With PBE, we obtain for cubic lanthanum dihydride (+2% biaxial strain in the (001) plane) (remark: without LO-TO splitting) a highest optical phonon frequency at Γ of 927 cm-1.

With PBEsol, we obtain for hexagonal hafnium nitride in #194 (on the lattice of NbN) (remark: without LO-TO splitting) a highest optical phonon frequency at Γ of 685 cm-1.

Calculations on hexagonal niobium phosphide in #187 with PBEsol (remark: without LO-TO splitting) yield a highest optical phonon frequency at Γ of 370 cm-1. Experimentally, NbP (I41md) has a highest zone-centre phonon of 391 cm⁻¹ (single crystal, Raman at room temperature).

With PET-OMAD-S (machine-learned potential), we obtain for CsCl-type CaTl in #221 (remark: without LO-TO splitting) a highest optical phonon frequency at Γ of 132 cm-1.

Calculations on tetragonal TaHfC2 in #123 with PBE (remark: without LO-TO splitting) yield a highest optical phonon frequency at Γ of 624 cm-1.

Calculations on Mo3Ag in Pm-3m with vdW-DF2 (remark: without LO-TO splitting) yield a highest optical phonon frequency at Γ of 212 cm-1.

With PBEsol, we obtain for cubic VZn3 in #221 (at 4 GPa) (remark: without LO-TO splitting) a highest optical phonon frequency at Γ of 292 cm-1.

With PBEsol, we obtain for rhombohedral ordered Sc0.5Al0.5N in #166 (remark: without LO-TO splitting) a highest optical phonon frequency at Γ of 681 cm-1.

Calculations on LiBGeSe4 in I-4 with PET-OMat-S+D3(BJ) (machine-learned potential) (remark: without LO-TO splitting) yield a highest optical phonon frequency at Γ of 585 cm-1.

With PBEsol, we obtain for trigonal GaAl2N3 in #164 (remark: without LO-TO splitting) a highest optical phonon frequency at Γ of 762 cm-1.

Calculations on α-boron suboxide with PBEsol (remark: without LO-TO splitting) yield a highest optical phonon frequency at Γ of 1149 cm-1.

With PBEsol, we obtain for tetragonal YBi2O4I in #123 (remark: without LO-TO splitting) a highest optical phonon frequency at Γ of 519 cm-1.